Simulation summary

Crystal	Space group	System	Theory	Remark	Result	measured
magnesium monoxide (MgO)	P6_3mc, No. 186	-	PBE	-	lowest optical phonon at the zone centre (negative if imaginary) 114.9 cm⁻¹	-
Co6PtNi	P4/mmm	-	EAM (force field)	-	volume 11.5 Å³ per atom	-
SnZnSeTe	P3m1, No. 156	-	PBE	-	energy of formation -0.31 eV per atom	-
CuZr	Pm-3m	-1% uniaxial strain along [110]	revPBE	-	density of states within about 0.2 eV of the Fermi level 1.392 states/eV per atom; mean Fermi velocity 2.942 10⁵ m/s	-
ZrWSi	Ima2, No. 46	-	LDA	-	calculated band gap 0.00 eV	-
cubic SrSnO3	Pm-3m	-	rigid-ion Morse (force field)	-	volume 13.5 Å³ per atom	SrSnO3 (Pnma): volume = 13.13 Å³/atom (diffraction)
InGaAl2O6	Cm, No. 8	-	MS2	doubtful	hole mass (harmonic mean over directions) 1.282 m_e	-
bismuth sesquioxide (Bi2O3)	P-3m1, No. 164	at 1.5 GPa	PET-OMAD-S (machine-learned potential)	without LO-TO splitting	top optical phonon 411 cm⁻¹	-
Sn5SbAs6	Cm, No. 8	-	PBE	-	lattice constant a 7.303 Å; lattice constant b 12.05 Å; lattice constant c 7.869 Å; density 6.157 g/cm³; mean distance to the nearest neighbour 2.708 Å; β of the conventional cell 114.9 °	-
Sc3InAlN5	Imm2, No. 44	-0.75% biaxial strain in the (001) plane	PBE	-	calculated band gap 1.02 eV	-
GaAlSb2	P-4m2, No. 115	-	GW (G0W0 from PBEsol)	-	calculated band gap 1.02 eV	-
Pb2NbSnS6	P4/mmm, No. 123	-	MS2	-	density of states within about 0.2 eV of the Fermi level 0.185 states/eV per atom	-
beta-Sb2Te3	C2/m	at 2 GPa	PBE+D3(BJ)	-	volume 29.1 Å³ per atom	Sb2Te3 (R-3m) at ambient pressure: volume = 31.97 Å³/atom (302 K, diffraction)
GeTiO3	Pm-3m	-	PBE	-	density 4.780 g/cm³; mean distance to the nearest neighbour 2.102 Å; lattice constant a 3.883 Å; mean distance from the Ge site to its 12 nearest neighbours 2.745 Å	-
Hf2Zr3S10	I4/mmm, No. 139	-	MACE-MPA-0 (machine-learned potential)	without LO-TO splitting	top optical phonon 289 cm⁻¹	-
β-gallium mononitride	-	-	PBEsol	-	density 6.117 g/cm³; mean distance to the nearest neighbour 1.947 Å; lattice constant a 4.497 Å; mean distance from the Ga site to its 4 nearest neighbours 1.947 Å	density = 6.095 g/cm³ (zincblende), a = 4.52 Å (3C, 298 K)
HfMoP2	Imm2, No. 44	-1.6% uniaxial strain along [001]	PBE	-	density of states within about 0.2 eV of the Fermi level 0.185 states/eV per atom; mean Fermi velocity 3.015 10⁵ m/s; energy relative to the unstrained cell 2.545 meV/atom; uniaxial stress, positive in tension -3.123 GPa	-
HfZrS4	P-4m2, No. 115	-	LDA	-	volume 19.4 Å³ per atom	-
tetragonal calcium titanium trioxide	I4/mcm, No. 140	-	PBE	-	calculated smallest direct gap 2.279 eV	CaTiO3 (orthorhombic perovskite, Pnma): smallest direct gap = 3.5 eV (Gamma-Gamma, approximate)
Lu2Pd2Pb	P4/mbm, No. 127	-	r2SCAN	-	calculated band gap 0.00 eV	-
Ta3Co3Ge2Si	P-6, No. 174	-	WC	-	density of states within about 0.2 eV of the Fermi level 0.752 states/eV per atom	-
Mo2Si3C5	P3m1, No. 156	-	PBEsol	-	density 4.957 g/cm³; mean distance to the nearest neighbour 1.916 Å; lattice constant a 3.088 Å; lattice constant c 13.63 Å; mean distance from the Mo site to its 4 nearest neighbours 2.037 Å	-
Sr2NiMoO6	I4/m	+3% uniaxial strain along [100], other dimensions held	r2SCAN	-	largest spin moment on one atom 1.679 μB	unstrained Sr2NiMoO6 (I4/m): ordered moment = 1.88 μB (for Ni, 20 K, neutron powder diffraction)
ScAl3O6	Cm, No. 8	+3.6% biaxial strain in the (100) plane	vdW-DF-cx	-	hole mass (harmonic mean over directions) 3.680 m_e	-
W2CuAl5	P4/mmm	-0.8% biaxial strain in the (110) plane	PBE	doubtful	strain normal to the (110) plane 0.264 %	-
Mn2AuGe	P4/mmm, No. 123	-	PBE	-	net moment 0.00 μB per atom	-
Ga2NAs	Pm	on the lattice of Ga2NP	PBEsol+D3(BJ)	-	calculated band gap 0.00 eV	-
GaAlO3	R3c, No. 161	-0.5% biaxial strain in the (0001) plane	r2SCAN	-	mean electron mass 0.37 electron masses	-
TaNb4N5	Amm2, No. 38	+0.75% biaxial strain in the (001) plane	PBEsol	-	density of states within about 0.2 eV of the Fermi level 0.106 states/eV per atom; energy relative to the unstrained cell 2.640 meV/atom; mean in-plane stress, positive in tension 5.601 GPa	-
VNbO4	P-4m2, No. 115	at 6 GPa	PBEsol	-	density of states within about 0.2 eV of the Fermi level 0.348 states/eV per atom; spin polarisation near the Fermi level 83.86 %; largest spin moment on one atom 1.659 μB	-
HfZrTi2N4	Cmmm, No. 65	-	r2SCAN	-	energy of formation -1.94 eV per atom	-
MgSn5O6	P4mm, No. 99	+1.6% biaxial strain in the (001) plane	HSE06@PBE	-	calculated band gap 1.22 eV	-